{"formula": "AgBr₄CuRb", "sg": "P4₂/mmc, tetragonal", "case": "(100)-plane biaxial strain: +2%", "xc": "PET-OMat-S (machine-learned potential)", "mean atomic volume [Å³ per atom]": 38}
{"formula": "orthorhombic B₂Ru", "case": "(001)-plane biaxial strain: +2.4%", "xc": "DFT-r2SCAN", "length of lattice vector a [Å]": 2.940, "b-axis lattice constant [Å]": 4.752, "lattice parameter c [Å]": 3.999, "calculated density [g/cc]": 7.293, "mean NN distance [Å]": 1.978, "minimum distance from Ru to its nearest neighbors [Å]": 2.154, "expt.": "B2Ru (Pmmn): a = 2.867 Å (Quoted from Roof and Kempter, on the paper's own axes); unstrained B2Ru (Pmmn): density 7.567 g/cm³ (X-ray)"}
{"formula": "GaMn₃N", "sg": "Pm3̄m, cubic", "xc": "DFT-PBE", "mean atomic volume [Å³ per atom]": 11, "expt.": "volume 11.85 Å³/atom (diffraction)"}
{"formula": "Pb₂SeTe", "sg": "Pmc2₁, orthorhombic", "case": "(100)-plane biaxial strain: +3%", "xc": "DFT-PBEsol", "length of lattice vector a [Å]": 4.352, "b-axis lattice constant [Å]": 4.573, "lattice parameter c [Å]": 13.08, "calculated density [g/cc]": 7.921, "mean NN distance [Å]": 2.989, "minimum distance from Te to its nearest neighbors [Å]": 3.128}